First-principles data

Within r2SCAN+rVV10, Na2U3Se8 (C2/m) is found to have an average volume of sodium atoms by Bader partitioning of 10.7 Å^3, an average volume of uranium atoms by Bader partitioning of 20.2 Å^3 and an average volume of selenium atoms by Bader partitioning of 39.2 Å^3.
Within HSE06, zinc blende InP (F-43m) is found to have a calculated minimum direct band gap of 1.42 eV and a calculated band gap with SOC of 1.39 eV. In experiments on it, the band gap is 1.42 eV (zincblende) and the band gap is 1.35 eV (300 K).
YFe2Co2 (I4/mmm) was studied in r2SCAN, where its mean Bader charge on yttrium atoms equals 1.70 e, its mean Bader charge on iron atoms equals -0.02 e and its mean Bader charge on cobalt atoms equals -0.83 e.
CaRh3Ge2 (P6/mmm) was studied in r2SCAN, where its worst-axis resistivity scaling figure of merit ρ0 × λ equals 29.7 ×10⁻¹⁶ Ω m².
Hf2ZrPd4Si4 (Immm) was studied in r2SCAN, where its silicon 3p occupation number per atom equals 3.0 and its centroid of the occupied Si 3p PDOS (EF = 0) equals -3.93 eV.
Rb3ErY2S6 (C2/m) was studied in r2SCAN+rVV10, where its effective mass of holes in the b direction equals 0.66 m0, its a-axis hole effective mass equals 0.66 m0 and its mh* (⊥ ab plane) equals 4.5 m0.
Within r2SCAN+rVV10, Na3PTe4 (I-43m) is found to have a volume per atom of 29.8 Å^3/atom.
Within r2SCAN, HfNbCu2Sn4 (P4mm) is found to have a mean Bader charge on hafnium atoms of 1.39 e, a mean Bader charge on niobium atoms of 0.81 e, a mean Bader charge on copper atoms of -0.29 e and a mean Bader charge on tin atoms of -0.40 e.